{"compound": "Tl₂Cu₂SnS₄", "space_group": "No. 72", "method": "rev-vdW-DF2", "volume per atom [Å³/atom]": 22.8, "expt.": "volume 22.58 Å³/atom (175 K, diffraction)"}
{"compound": "rock-salt HfN", "space_group": "Fm-3m", "method": "HSE06+D3", "volume per atom [Å³/atom]": 11.2, "expt.": "volume 11.53 Å³/atom (diffraction)"}